DFT results

GGA-PBEsol predicts that ordered In0.8Ga0.2Sb0.4As0.6 [Cm, #8] has a mean nearest-neighbour (NN) distance of antimony for a coordination number of 4 of 2.764 Å and a mean nearest-neighbour (NN) distance of arsenic for a coordination number of 4 of 2.622 Å.
PET-OMAD-S (machine-learned potential) gives monoclinic Sr2ZnWO6 a volume of 12.4 Å3/atom. As measured, it has a volume of 12.52 Å³/atom (diffraction).